Relaxed structures from a DFT study of Li on Ge's site in GeO2 (P42/mnm)

They can include metastable forms and reference structures, such as a clean host or a free molecule. Learned potentials proposed many of the starting structures, and made any amorphous part.

A periodic cell (Ge31LiO64, charge -2, net moment 1 μB), relaxed in HSE06:
96
Lattice="0 8.8233 -5.7402 8.8233 0 -5.7402 -8.8233 0 -5.7402" pbc="T T T"
O 0.891 7.938 -15.711
O -1.36 7.465 -14.354
O 0.849 3.57 -12.919
O -0.855 5.272 -12.917
Ge -2.205 6.62 -12.927
Ge 2.2 6.629 -12.917
O -3.553 7.969 -12.917
O 0.853 7.975 -12.914
O 5.259 7.979 -12.92
O -1.357 3.075 -11.484
Ge -0.008 4.405 -11.483
O -3.057 5.768 -11.484
O 1.351 5.763 -11.485
O -5.752 7.469 -11.484
O -1.356 7.47 -11.484
O 3.065 7.479 -11.484
Ge -4.42 8.818 -11.484
Ge 2.199 2.202 -10.071
O -0.856 5.273 -10.05
Ge 2.2 6.628 -10.052
Ge 6.627 6.63 -10.072
O -3.554 7.969 -10.05
O 0.854 7.975 -10.055
O -0.887 0.894 -9.97
Ge -2.162 2.168 -10.04
O -3.552 3.557 -10.049
O 0.849 3.568 -10.048
O 5.27 3.558 -10.044
O -5.267 5.273 -10.049
O 3.556 5.274 -10.044
Ge -2.205 6.621 -10.041
Ge -6.655 6.661 -10.041
O 5.259 7.98 -10.048
Ge -0.001 0.006 -8.677
O -3.087 1.369 -8.597
O 1.364 1.365 -8.613
O 5.738 1.369 -8.63
O -5.762 3.064 -8.606
O -1.364 3.094 -8.597
O 3.062 3.065 -8.622
O 7.46 3.092 -8.63
Ge -4.409 4.415 -8.618
Ge 0.001 4.415 -8.614
Ge 4.413 4.416 -8.611
O -7.457 5.739 -8.598
O 1.367 5.739 -8.63
O -3.058 5.767 -8.606
O 5.765 5.767 -8.622
O -5.734 7.463 -8.598
O -1.36 7.466 -8.614
O 3.089 7.463 -8.63
O 0.891 7.938 -7.257
O -5.257 0.852 -7.179
O -0.851 0.857 -7.172
O 3.557 0.862 -7.178
Ge -6.623 2.202 -7.156
Ge -2.198 2.203 -7.177
Ge 2.208 2.211 -7.187
Ge 6.659 2.17 -7.186
O -3.553 3.558 -7.183
O 0.859 3.559 -7.177
O 5.271 3.558 -7.18
O -5.268 5.273 -7.184
O -0.845 5.262 -7.18
O 3.556 5.274 -7.179
Ge -2.196 6.629 -7.156
Ge 2.167 6.662 -7.187
Ge 0.002 0.004 -5.744
Ge 4.424 0.013 -5.744
Li 8.82 0.004 -5.742
O -7.423 1.402 -5.744
O -3.062 1.353 -5.744
O 1.36 1.361 -5.744
O 5.755 1.362 -5.743
O -5.729 3.098 -5.744
O -1.348 3.068 -5.744
O 3.06 3.063 -5.744
Ge -4.41 4.416 -5.744
Ge 0.01 4.426 -5.744
Ge 4.414 4.415 -5.744
O -3.092 5.733 -5.744
O 1.36 5.758 -5.743
O -1.398 7.428 -5.744
O -5.256 0.852 -4.309
O -0.851 0.857 -4.315
O 3.557 0.862 -4.31
Ge -2.197 2.203 -4.312
Ge 2.209 2.211 -4.301
O 0.859 3.559 -4.31
O -0.846 5.261 -4.309
Ge -4.41 0.004 -2.874
Ge 4.413 0.004 -2.873
O 1.363 1.366 -2.874
Ge 0.001 4.415 -2.874
Ge 0.002 0.004 -2.812
O -0.888 0.894 -1.518

A periodic cell (Ge31LiO64, charge -3), relaxed in HSE06:
96
Lattice="0 8.8233 -5.7402 8.8233 0 -5.7402 -8.8233 0 -5.7402" pbc="T T T"
O 0.892 7.932 -15.699
O -1.367 7.458 -14.348
O 0.842 3.568 -12.919
O -0.859 5.27 -12.914
Ge -2.208 6.617 -12.929
Ge 2.198 6.625 -12.916
O -3.555 7.965 -12.914
O 0.852 7.971 -12.909
O 5.255 7.981 -12.919
Li 0.003 0.008 -11.48
O -1.363 3.075 -11.482
Ge -0.014 4.396 -11.482
O -3.058 5.766 -11.482
O 1.35 5.758 -11.482
O -5.751 7.463 -11.482
O -1.36 7.466 -11.482
O 3.065 7.474 -11.482
Ge -4.429 8.811 -11.482
Ge 2.19 2.192 -10.075
Ge 6.632 6.633 -10.076
O 0.852 7.971 -10.054
O -0.892 0.894 -9.959
Ge -2.148 2.148 -10.036
O -3.554 3.554 -10.047
O 0.842 3.568 -10.044
O 5.268 3.555 -10.041
O -5.271 5.272 -10.047
O -0.859 5.27 -10.05
O 3.554 5.27 -10.041
Ge -2.208 6.617 -10.035
Ge 2.198 6.625 -10.047
Ge -6.677 6.677 -10.036
O -3.555 7.966 -10.049
O 5.255 7.981 -10.044
Ge -0.001 0.001 -8.696
O -3.096 1.369 -8.591
O 1.366 1.367 -8.607
O 5.727 1.37 -8.633
O -5.763 3.063 -8.602
O -1.37 3.097 -8.591
O 3.061 3.063 -8.622
O 7.453 3.097 -8.633
Ge -4.412 4.413 -8.619
Ge 0 4.413 -8.612
Ge 4.411 4.413 -8.605
O -7.455 5.728 -8.591
O 1.369 5.728 -8.633
O -3.062 5.763 -8.601
O 5.761 5.763 -8.622
O -5.728 7.455 -8.591
O -1.367 7.458 -8.616
O 3.095 7.455 -8.633
O 0.892 7.932 -7.265
O -5.256 0.845 -7.18
O -0.854 0.854 -7.169
O 3.554 0.86 -7.174
Ge 6.675 2.148 -7.187
Ge -2.199 2.2 -7.176
Ge 2.207 2.208 -7.188
O -3.555 3.555 -7.182
O 0.858 3.555 -7.174
O 5.27 3.554 -7.176
O -5.27 5.27 -7.182
O -0.844 5.257 -7.18
O 3.553 5.271 -7.176
Ge 2.147 6.677 -7.187
Ge -6.633 2.192 -7.148
Ge -2.191 6.633 -7.148
Ge -0.001 0.001 -5.742
Ge 4.428 0.014 -5.742
O -7.411 1.414 -5.742
O -3.066 1.351 -5.742
O 1.358 1.359 -5.742
O 5.749 1.363 -5.741
O -5.725 3.101 -5.742
O -1.351 3.067 -5.742
O 3.057 3.059 -5.742
Ge -4.412 4.412 -5.742
Ge 0.013 4.43 -5.742
Ge 4.411 4.413 -5.741
O -3.1 5.724 -5.742
O 1.362 5.75 -5.741
O -1.414 7.412 -5.742
O -5.256 0.844 -4.304
O -0.854 0.854 -4.314
O 3.554 0.86 -4.31
Ge -2.199 2.2 -4.308
Ge 2.207 2.208 -4.295
O 0.858 3.555 -4.309
O -0.844 5.257 -4.304
Ge -4.412 0.001 -2.871
Ge 4.411 0.001 -2.872
O 1.366 1.367 -2.876
Ge -0.001 4.412 -2.872
Ge -0.001 0.001 -2.787
O -0.892 0.894 -1.524

A periodic cell (Ge31LiO64, charge -2, net moment 1 μB), relaxed in HSE06 with forces of up to 0.15 eV/Å left:
96
Lattice="0 8.8233 -5.7402 8.8233 0 -5.7402 -8.8233 0 -5.7402" pbc="T T T"
O 0.888 7.936 -15.716
O -1.367 7.455 -14.348
O 0.844 3.567 -12.919
O -0.855 5.268 -12.914
Ge -2.204 6.611 -12.927
Ge 2.195 6.628 -12.915
O -3.558 7.96 -12.915
O 0.854 7.97 -12.919
O 5.257 7.98 -12.919
O -1.366 3.077 -11.481
O 3.091 3.102 -11.476
Ge -4.387 4.387 -11.465
Ge -0.013 4.396 -11.48
Ge 4.399 4.424 -11.484
O 5.721 5.733 -11.476
O -3.056 5.758 -11.481
O 1.343 5.767 -11.474
O -5.758 7.461 -11.494
O -1.355 7.468 -11.484
O 3.057 7.48 -11.474
Ge -4.417 8.82 -11.483
Li -0.049 0.049 -11.443
Ge 2.184 2.18 -10.08
O 5.263 3.561 -10.053
O -5.271 5.271 -10.052
Ge 6.644 6.639 -10.08
O -0.898 0.896 -9.959
Ge -2.149 2.15 -10.036
O -3.549 3.549 -10.033
O 0.849 3.573 -10.04
O -0.852 5.274 -10.043
O 3.547 5.277 -10.029
Ge -2.2 6.616 -10.043
Ge 2.19 6.634 -10.044
Ge -6.679 6.68 -10.026
O -3.547 7.966 -10.049
O 0.834 7.989 -10.042
O 5.251 7.975 -10.039
Ge -0.002 0.002 -8.703
Ge -4.401 0.011 -8.608
O -3.099 1.375 -8.589
O 1.368 1.368 -8.607
O 5.73 1.37 -8.636
O -5.775 3.054 -8.601
O -1.374 3.098 -8.589
O 3.066 3.058 -8.625
O 7.454 3.094 -8.636
Ge -4.417 4.417 -8.615
Ge -0.011 4.401 -8.608
Ge 4.43 4.394 -8.617
O -7.454 5.727 -8.591
O -3.054 5.776 -8.601
O 1.353 5.76 -8.603
O 5.766 5.758 -8.625
O -5.726 7.454 -8.591
O -1.334 7.462 -8.604
O 3.063 7.471 -8.603
O -5.259 0.845 -7.179
O -0.856 0.856 -7.179
O 3.555 0.855 -7.174
Ge -2.204 2.204 -7.18
Ge 2.213 2.205 -7.188
Ge 6.667 2.157 -7.186
O 5.278 3.546 -7.176
O -3.563 3.564 -7.181
O 0.863 3.559 -7.174
O 3.582 5.241 -7.173
O -5.275 5.275 -7.181
O -0.845 5.259 -7.179
Ge 2.268 6.555 -7.173
O 0.893 7.931 -7.243
Ge -6.63 2.205 -7.139
Ge -2.205 6.63 -7.139
Ge -0.001 0.001 -5.769
O -7.416 1.391 -5.756
O 1.361 5.759 -5.754
O -1.389 7.417 -5.756
Ge 4.428 0.013 -5.739
O -3.072 1.359 -5.746
O 1.356 1.356 -5.744
O 5.746 1.367 -5.741
O -1.358 3.072 -5.747
O 3.066 3.056 -5.741
Ge 0.003 4.417 -5.743
O -0.877 0.877 -4.353
O -5.256 0.838 -4.308
O 3.549 0.852 -4.303
Ge -2.221 2.221 -4.313
Ge 2.207 2.2 -4.302
O 0.858 3.547 -4.309
O -0.838 5.256 -4.308
Ge -4.413 0 -2.872
Ge -0.083 0.082 -2.873
O 1.361 1.334 -2.863
Ge 0 4.413 -2.872
O -0.888 0.888 -1.519

A periodic cell (Ge31LiO64, charge +1), relaxed in HSE06 with forces of up to 0.19 eV/Å left:
96
Lattice="0 8.8233 -5.7402 8.8233 0 -5.7402 -8.8233 0 -5.7402" pbc="T T T"
O 0.479 8.341 -15.828
O 1.311 5.841 -14.395
O 2.983 7.511 -14.394
O -1.329 7.496 -14.311
O 0.86 3.585 -12.926
O -0.857 5.269 -12.907
Ge -2.21 6.615 -12.901
Ge 2.218 6.605 -12.913
O -3.556 7.97 -12.907
O 5.239 7.964 -12.925
O 0.87 7.953 -12.805
O 1.397 1.398 -11.479
O -1.332 3.018 -11.451
Ge 0.012 4.413 -11.479
Ge 4.411 4.413 -11.468
O -3.067 5.758 -11.476
O 1.36 5.756 -11.483
O 7.427 7.428 -11.478
O -5.807 7.493 -11.451
O -1.358 7.468 -11.456
O 3.067 7.463 -11.483
Ge 4.41 8.812 -11.479
O -0.483 0.48 -10.09
Ge 2.22 2.223 -10.066
Ge -2.355 2.355 -10.065
O -3.6 3.6 -10.051
O -5.226 5.226 -10.052
Ge -6.47 6.47 -10.066
Ge 6.601 6.603 -10.065
O 0.866 3.552 -10.047
O 5.264 3.56 -10.038
O -0.864 5.241 -10.044
O 3.559 5.265 -10.039
Ge -2.209 6.616 -10.032
Ge 2.214 6.609 -10.045
O -3.585 7.961 -10.044
O 0.862 7.961 -10.019
O 5.271 7.957 -10.047
O -2.985 1.314 -8.654
O -1.315 2.985 -8.654
Ge 4.414 0.027 -8.615
O 1.327 1.329 -8.572
O 5.722 1.377 -8.627
O -5.749 3.075 -8.606
O 3.049 3.051 -8.608
O 7.447 3.1 -8.627
Ge -4.413 4.413 -8.576
Ge 0.025 4.416 -8.616
Ge 4.41 4.413 -8.614
Ge 8.797 4.41 -8.615
O -3.076 5.749 -8.606
O 1.376 5.723 -8.627
O 5.772 5.775 -8.608
O 3.1 7.448 -8.627
O -1.373 7.453 -8.61
Ge 4.407 8.798 -8.615
Ge -0.001 0.001 -8.335
O 0.896 7.926 -7.298
O -5.241 0.86 -7.186
O 3.554 0.856 -7.167
Ge -6.613 2.212 -7.166
Ge -2.221 2.221 -7.172
Ge 2.208 2.21 -7.161
Ge 6.663 2.16 -7.195
O -3.547 3.548 -7.194
O 5.277 3.546 -7.177
O 0.853 3.555 -7.167
O -0.86 5.242 -7.185
O -5.278 5.278 -7.195
O 3.545 5.278 -7.177
Ge -2.211 6.613 -7.166
Ge 2.157 6.666 -7.196
O -0.873 0.872 -7.065
O -5.724 3.101 -5.753
Ge 4.411 4.413 -5.798
O -3.1 5.726 -5.753
Ge -4.412 0.014 -5.739
O 5.805 1.332 -5.71
O -3.07 1.362 -5.743
O 1.355 1.357 -5.716
O -1.362 3.07 -5.743
O 3.065 3.067 -5.736
Ge -0.013 4.412 -5.739
O 1.331 5.807 -5.71
Ge -0.001 0.001 -5.622
O -5.272 0.869 -4.307
O -0.864 0.864 -4.278
O 3.582 0.863 -4.304
Ge -2.216 2.216 -4.305
Ge 2.207 2.209 -4.292
O 0.862 3.585 -4.304
O -0.87 5.272 -4.307
O 1.37 1.373 -2.869
Ge -0.001 0 -2.821
O -0.9 0.898 -1.557
Li 0.007 0.008 -0.303

A periodic cell (Ge31LiO64, charge +1), relaxed in HSE06 with forces of up to 0.18 eV/Å left:
96
Lattice="0 8.8233 -5.7402 8.8233 0 -5.7402 -8.8233 0 -5.7402" pbc="T T T"
O 0.482 8.338 -15.825
O 1.307 5.846 -14.394
O 2.975 7.516 -14.395
O -1.327 7.502 -14.309
Ge 0 8.822 -14.071
O 0.859 3.596 -12.931
O -0.868 5.266 -12.903
Ge -2.216 6.62 -12.908
Ge 2.223 6.6 -12.916
O -3.558 7.968 -12.903
O 5.226 7.965 -12.933
O 0.874 7.949 -12.803
O -1.336 3.01 -11.459
Ge 0.02 4.421 -11.479
O 1.369 5.749 -11.489
O -3.079 5.762 -11.475
O -1.36 7.47 -11.455
O 3.073 7.454 -11.49
Ge 4.403 8.802 -11.479
O -5.811 7.494 -11.447
O -0.471 0.469 -10.099
Ge 2.206 2.214 -10.079
Ge -2.357 2.356 -10.052
O -3.603 3.603 -10.054
Ge -6.481 6.479 -10.064
Ge 2.236 6.587 -10.052
Ge 6.612 6.621 -10.086
O 0.885 7.937 -10.062
O 0.858 3.558 -10.048
O 5.274 3.55 -10.017
O -5.233 5.234 -10.037
O -0.868 5.249 -10.044
O 3.563 5.26 -10.047
Ge -2.215 6.622 -10.032
O -3.582 7.965 -10.038
O 5.263 7.965 -10.047
O -2.984 1.311 -8.656
O -1.311 2.982 -8.656
Ge 4.4 0.019 -8.61
O 1.321 1.326 -8.568
O 5.752 1.361 -8.597
O -5.755 3.068 -8.605
O 3.043 3.056 -8.613
O 7.464 3.066 -8.595
Ge -4.409 4.412 -8.572
Ge 0.028 4.415 -8.616
Ge 4.394 4.432 -8.624
Ge 8.804 4.422 -8.61
O 1.378 5.725 -8.636
O -3.065 5.757 -8.601
O 5.769 5.783 -8.616
O 3.097 7.445 -8.635
O -1.371 7.481 -8.599
Ge 0.08 8.738 -8.623
Ge 4.407 8.795 -8.617
O 0.901 7.921 -7.303
O -5.232 0.86 -7.193
O 3.556 0.868 -7.161
Ge -6.606 2.209 -7.154
Ge -2.218 2.218 -7.17
Ge 2.202 2.215 -7.167
Ge 6.556 2.265 -7.179
O -3.541 3.541 -7.199
O 0.855 3.557 -7.162
O 5.247 3.577 -7.173
O -0.859 5.231 -7.194
O -5.273 5.273 -7.198
O 3.535 5.289 -7.178
Ge 2.156 6.666 -7.2
O -0.876 0.875 -7.065
Ge -2.205 6.611 -7.146
Li 0.056 8.803 -6.041
O -7.419 1.421 -5.756
Ge 4.384 4.44 -5.782
O -1.417 7.425 -5.756
Ge -4.418 0.013 -5.737
O 5.811 1.337 -5.72
O -3.061 1.356 -5.734
O 1.352 1.359 -5.714
O -5.709 3.104 -5.748
O -1.356 3.06 -5.734
O 3.061 3.079 -5.735
Ge -4.399 4.399 -5.728
Ge -0.015 4.419 -5.737
O -3.106 5.707 -5.748
O 1.331 5.809 -5.707
Ge -0.004 0.003 -5.644
O -0.843 0.841 -4.266
O -5.261 0.873 -4.299
O 3.572 0.867 -4.305
Ge -2.205 2.205 -4.297
Ge 2.201 2.215 -4.292
O 0.858 3.581 -4.298
O -0.874 5.259 -4.298
O 1.34 1.369 -2.858
O -0.901 0.903 -1.546

A periodic cell (Ge31LiO64, charge +1), relaxed in DD-RSH-CAM with forces of up to 0.20 eV/Å left:
96
Lattice="0 8.8233 -5.7402 8.8233 0 -5.7402 -8.8233 0 -5.7402" pbc="T T T"
O 0.431 8.384 -15.908
O 1.322 5.841 -14.392
O 2.983 7.501 -14.392
O -1.28 7.545 -14.315
O 0.847 3.587 -12.926
O -0.851 5.279 -12.907
Ge -2.2 6.625 -12.891
Ge 2.23 6.593 -12.907
O -3.546 7.975 -12.907
O 5.238 7.977 -12.925
O 0.878 7.945 -12.763
O 1.404 1.406 -11.469
Ge 0.011 4.411 -11.476
Ge 4.411 4.413 -11.464
O -3.064 5.761 -11.477
O 1.372 5.75 -11.478
O 7.42 7.422 -11.466
O 3.074 7.452 -11.478
Ge 4.412 8.813 -11.476
O -1.343 3.017 -11.446
O -5.808 7.482 -11.447
O -1.357 7.468 -11.447
O -0.442 0.433 -10.172
Ge 2.232 2.235 -10.09
Ge -2.376 2.376 -10.06
O -3.61 3.61 -10.053
O -5.215 5.215 -10.053
Ge -6.45 6.45 -10.061
Ge 6.589 6.591 -10.088
O 0.862 3.552 -10.044
O 5.256 3.568 -10.032
O -0.859 5.236 -10.042
O 3.567 5.257 -10.033
Ge -2.216 6.61 -10.03
Ge 2.218 6.605 -10.041
O -3.589 7.966 -10.042
O 0.864 7.96 -10.011
O 5.272 7.961 -10.044
O -2.985 1.325 -8.652
O -1.325 2.986 -8.652
Ge 4.416 0.034 -8.615
O 1.277 1.278 -8.578
O 5.718 1.387 -8.628
O 3.02 3.022 -8.607
O -5.749 3.076 -8.607
O 7.437 3.105 -8.628
Ge -4.412 4.413 -8.573
Ge 0.032 4.418 -8.615
Ge 4.41 4.412 -8.609
Ge 8.789 4.407 -8.615
O -3.076 5.749 -8.606
O 1.386 5.72 -8.628
O 5.801 5.802 -8.606
O -1.383 7.443 -8.614
O 3.104 7.438 -8.628
Ge 4.405 8.791 -8.615
Ge -0.001 0 -8.246
O 0.898 7.925 -7.322
O -5.239 0.848 -7.185
O 3.544 0.85 -7.167
Ge 6.677 2.147 -7.2
Ge -6.622 2.203 -7.168
Ge -2.232 2.232 -7.167
Ge 2.197 2.199 -7.152
O 0.847 3.545 -7.167
O -3.553 3.554 -7.19
O 5.27 3.554 -7.184
O -0.847 5.24 -7.184
O -5.272 5.272 -7.19
O 3.551 5.271 -7.184
Ge -2.202 6.624 -7.168
Ge 2.145 6.679 -7.2
O -0.88 0.88 -7.023
O -5.725 3.1 -5.759
Ge 4.41 4.412 -5.807
O -3.099 5.726 -5.758
Ge -4.414 0.013 -5.736
O 5.806 1.344 -5.706
O -3.075 1.373 -5.738
O 1.355 1.357 -5.707
O -1.373 3.075 -5.738
O 3.061 3.063 -5.738
Ge -0.012 4.414 -5.736
O 1.342 5.807 -5.706
Ge -0.001 0.001 -5.587
O -5.274 0.864 -4.304
O -0.866 0.865 -4.27
O 3.587 0.859 -4.302
Ge -2.22 2.22 -4.301
Ge 2.213 2.215 -4.29
O 0.857 3.589 -4.302
O -0.865 5.274 -4.304
O 1.381 1.383 -2.874
Ge -0.001 0 -2.821
O -0.9 0.899 -1.581
Li 0.011 0.012 -0.408

A periodic cell (Ge31LiO64, charge +1), relaxed in DD-RSH-CAM with forces of up to 0.30 eV/Å left:
96
Lattice="0 8.8233 -5.7402 8.8233 0 -5.7402 -8.8233 0 -5.7402" pbc="T T T"
O 0.452 8.338 -15.813
O 1.323 5.841 -14.395
O 3.001 7.494 -14.39
O -1.342 7.484 -14.298
O 0.857 3.6 -12.932
O -0.855 5.27 -12.904
Ge -2.208 6.618 -12.885
Ge 2.224 6.602 -12.912
O -3.555 7.971 -12.904
O 5.266 7.962 -12.917
O 0.867 7.951 -12.793
Ge 0.017 4.406 -11.479
Ge 4.405 4.407 -11.464
O -3.069 5.756 -11.478
O 1.372 5.759 -11.483
O -1.358 7.467 -11.455
O 3.076 7.458 -11.482
Ge 4.408 8.814 -11.481
O -1.34 3.017 -11.449
O -5.808 7.484 -11.449
O -0.486 0.453 -10.076
Ge 2.222 2.224 -10.081
Ge -2.366 2.37 -10.066
O -3.618 3.592 -10.059
O -5.233 5.207 -10.059
Ge -6.456 6.459 -10.066
Ge -2.212 6.613 -10.055
O 5.312 7.954 -10.06
O 0.863 3.562 -10.042
O 5.267 3.576 -10.036
O -0.861 5.24 -10.049
O 3.574 5.269 -10.036
Ge 6.545 6.547 -10.003
Ge 2.217 6.61 -10.042
O -3.586 7.964 -10.049
O 0.856 7.962 -10.014
O -2.985 1.326 -8.655
O -1.331 3.003 -8.65
O 1.32 1.322 -8.558
O 5.725 1.385 -8.629
O 3.036 3.038 -8.609
O -5.755 3.07 -8.61
O 7.442 3.11 -8.631
Ge -4.435 4.39 -8.582
Ge 0.031 4.426 -8.623
Ge 4.387 4.389 -8.604
Ge 8.796 4.415 -8.609
O -3.1 5.725 -8.642
O 1.384 5.727 -8.629
O 5.756 5.758 -8.574
O -1.402 7.423 -8.622
O 3.108 7.444 -8.632
Ge 4.413 8.798 -8.609
Ge -0.008 8.817 -8.548
Ge -0.001 0 -8.306
O 0.88 7.917 -7.302
O 3.565 0.842 -7.168
O -5.226 0.858 -7.192
Ge 6.682 2.144 -7.199
Ge -6.614 2.212 -7.162
Ge -2.224 2.226 -7.172
Ge 2.196 2.198 -7.165
O 5.262 3.538 -7.175
O -3.546 3.563 -7.194
O 0.84 3.567 -7.168
O -5.263 5.28 -7.195
O -0.863 5.268 -7.177
O 3.536 5.264 -7.175
Ge -2.27 6.555 -7.24
Ge 2.143 6.684 -7.2
O -0.874 0.869 -7.053
O -5.711 3.114 -5.754
Ge 4.403 4.404 -5.806
O -3.084 5.742 -5.755
O -1.391 7.432 -5.772
Ge -4.419 0.019 -5.739
O 5.812 1.328 -5.706
O -7.378 1.447 -5.745
O -3.066 1.374 -5.742
O 1.354 1.356 -5.711
O -1.367 3.078 -5.742
O 3.048 3.05 -5.737
Ge -0.011 4.41 -5.741
O 1.326 5.813 -5.707
Ge -0.002 -0.001 -5.608
O 3.596 0.846 -4.304
O -5.263 0.865 -4.302
O -0.864 0.858 -4.274
Ge -2.216 2.218 -4.302
Ge 2.2 2.202 -4.289
O 0.844 3.598 -4.304
O -0.871 5.314 -4.32
Ge -4.399 0.033 -2.883
O 1.377 1.379 -2.872
O -0.908 0.881 -1.561
Li 0.174 0.175 -0.322

A periodic cell (Ge31LiO64, net moment 1 μB), relaxed in DD-RSH-CAM with forces of up to 0.20 eV/Å left:
96
Lattice="0 8.8233 -5.7402 8.8233 0 -5.7402 -8.8233 0 -5.7402" pbc="T T T"
O 0.898 7.926 -15.706
O -1.341 7.461 -14.364
O 0.846 3.57 -12.923
O -0.853 5.266 -12.919
Ge -2.203 6.614 -12.928
Ge 2.195 6.629 -12.924
O -3.555 7.966 -12.912
O 0.833 7.991 -12.935
O 5.254 7.978 -12.923
O -1.362 3.059 -11.495
O 3.094 3.105 -11.475
Ge -4.385 4.386 -11.462
Ge -0.004 4.409 -11.484
Ge 4.4 4.424 -11.484
O 5.719 5.73 -11.475
O -3.056 5.757 -11.48
O 1.353 5.772 -11.488
O -5.766 7.455 -11.481
O -1.356 7.465 -11.484
O 3.052 7.471 -11.488
Ge 0.002 8.822 -11.513
Li -0.045 0.05 -11.437
Ge 2.19 2.206 -10.078
Ge 2.212 6.611 -10.052
Ge 6.618 6.634 -10.079
O 0.857 7.966 -10.084
Ge -2.157 2.157 -10.028
O -3.548 3.549 -10.036
O 0.838 3.576 -10.044
O 5.26 3.564 -10.036
O -5.24 5.24 -10.042
O -0.848 5.278 -10.043
O 3.55 5.274 -10.038
Ge -6.546 6.546 -10.042
Ge -2.199 6.615 -10.044
O -3.546 7.968 -10.042
O 5.248 7.985 -10.044
O -0.896 0.897 -9.946
Ge -4.401 0.012 -8.606
Ge -0.088 0.089 -8.604
O 1.363 1.341 -8.624
O -3.093 1.379 -8.586
O 5.762 1.364 -8.608
O -5.778 3.037 -8.602
O -1.379 3.094 -8.586
O 3.053 3.058 -8.622
O 7.46 3.061 -8.608
Ge -4.393 4.394 -8.597
Ge -0.012 4.401 -8.606
Ge 4.408 4.416 -8.636
O -7.461 5.758 -8.62
O -3.037 5.779 -8.602
O 1.36 5.762 -8.606
O 5.766 5.771 -8.622
O -5.757 7.461 -8.62
O -1.325 7.496 -8.584
O 3.062 7.464 -8.606
O 0.889 7.936 -7.258
O -5.261 0.835 -7.173
O 3.557 0.854 -7.179
Ge -2.227 2.227 -7.169
Ge 2.21 2.204 -7.187
Ge 6.54 2.284 -7.173
O -3.565 3.565 -7.174
O 0.858 3.555 -7.172
O 5.248 3.576 -7.184
O 3.583 5.241 -7.17
O -5.267 5.267 -7.197
O -0.835 5.261 -7.173
Ge 2.286 6.537 -7.183
O -0.878 0.878 -7.143
Ge -6.609 2.211 -7.135
Ge -2.211 6.61 -7.136
O -7.41 1.4 -5.751
O 5.765 1.362 -5.755
O -1.399 7.411 -5.752
Ge -4.403 0.005 -5.739
Ge 4.414 0.004 -5.743
O -3.068 1.367 -5.733
O 1.359 1.357 -5.744
O -1.367 3.068 -5.733
O 3.067 3.056 -5.74
Ge -0.005 4.404 -5.739
O 1.369 5.766 -5.741
O -5.254 0.838 -4.304
O 3.545 0.848 -4.303
O -0.856 0.856 -4.344
Ge -2.219 2.22 -4.307
Ge 2.208 2.199 -4.303
O 0.855 3.547 -4.302
O -0.838 5.254 -4.304
Ge 0 -0.001 -2.969
Ge -4.412 0 -2.872
Ge 0 4.413 -2.872
O 1.327 1.325 -2.844
O -0.895 0.896 -1.539

A periodic cell (Ge31LiO64, charge -1, net moment 2 μB), relaxed in DD-RSH-CAM:
96
Lattice="0 8.8233 -5.7402 8.8233 0 -5.7402 -8.8233 0 -5.7402" pbc="T T T"
O 0.892 7.932 -15.689
O -1.361 7.482 -14.361
Ge 0.089 8.735 -14.339
O 0.835 3.572 -12.915
O -0.854 5.271 -12.912
Ge -2.204 6.617 -12.925
Ge 2.222 6.602 -12.905
O 0.876 7.948 -12.874
O -3.556 7.968 -12.92
O 5.252 7.989 -12.915
Li 0.002 0.005 -11.481
O -1.363 3.061 -11.468
Ge -0.004 4.408 -11.476
O -3.06 5.765 -11.482
O 1.357 5.764 -11.466
O -5.764 7.462 -11.496
O -1.359 7.466 -11.482
O 3.059 7.467 -11.466
Ge -4.417 8.82 -11.487
Ge 2.211 2.193 -10.08
Ge 6.631 6.613 -10.08
O -3.554 7.971 -10.051
O -0.899 0.9 -9.954
Ge -2.279 2.279 -10.05
O -3.581 3.581 -10.04
O 0.844 3.572 -10.039
O 5.267 3.557 -10.049
O -5.271 5.271 -10.05
O -0.857 5.269 -10.043
O 3.561 5.263 -10.026
Ge -2.208 6.621 -10.038
Ge 2.196 6.628 -10.038
Ge -6.668 6.668 -10.027
O 0.829 7.994 -10.039
O 5.252 7.979 -10.039
O -3.065 1.363 -8.619
O 1.341 1.362 -8.621
O 5.731 1.375 -8.637
O 3.058 3.047 -8.622
O -5.778 3.06 -8.602
O -1.363 3.065 -8.619
O 7.448 3.093 -8.637
Ge -4.435 4.435 -8.602
Ge -0.001 4.413 -8.612
Ge 4.434 4.39 -8.621
O -7.45 5.732 -8.586
O -3.059 5.778 -8.602
O 1.362 5.76 -8.604
O 5.777 5.766 -8.622
O -5.732 7.45 -8.586
O -1.343 7.464 -8.603
O 3.063 7.463 -8.604
O 0.899 7.926 -7.27
O -5.253 0.846 -7.185
O -0.83 0.831 -7.185
O 3.552 0.854 -7.172
Ge -2.197 2.198 -7.186
Ge 2.206 2.204 -7.185
Ge 6.667 2.157 -7.196
O -3.562 3.562 -7.197
O 0.856 3.556 -7.18
O 5.27 3.554 -7.173
O 3.579 5.245 -7.183
O -5.268 5.269 -7.174
O -0.846 5.253 -7.185
Ge 2.277 6.546 -7.173
Ge -6.632 2.212 -7.144
Ge -2.212 6.632 -7.144
O -3.061 1.358 -5.757
O -1.358 3.061 -5.757
O 1.362 5.764 -5.755
Ge -0.001 0.001 -5.742
Ge 4.415 0.005 -5.736
O -7.41 1.415 -5.741
O 1.358 1.36 -5.742
O 5.763 1.363 -5.728
O -5.723 3.102 -5.742
O 3.058 3.06 -5.742
Ge -4.412 4.413 -5.742
Ge 0.003 4.417 -5.747
Ge 4.411 4.413 -5.742
O -3.102 5.723 -5.742
O -1.415 7.41 -5.742
O -5.253 0.837 -4.309
O -0.877 0.877 -4.35
O 3.555 0.858 -4.303
Ge -2.223 2.223 -4.318
Ge 2.203 2.208 -4.298
O 0.852 3.554 -4.311
O -0.836 5.253 -4.309
Ge -4.412 0.001 -2.872
Ge 4.411 0.001 -2.872
Ge -0.09 0.09 -2.884
O 1.36 1.343 -2.862
Ge -0.001 4.413 -2.871
O -0.893 0.894 -1.534
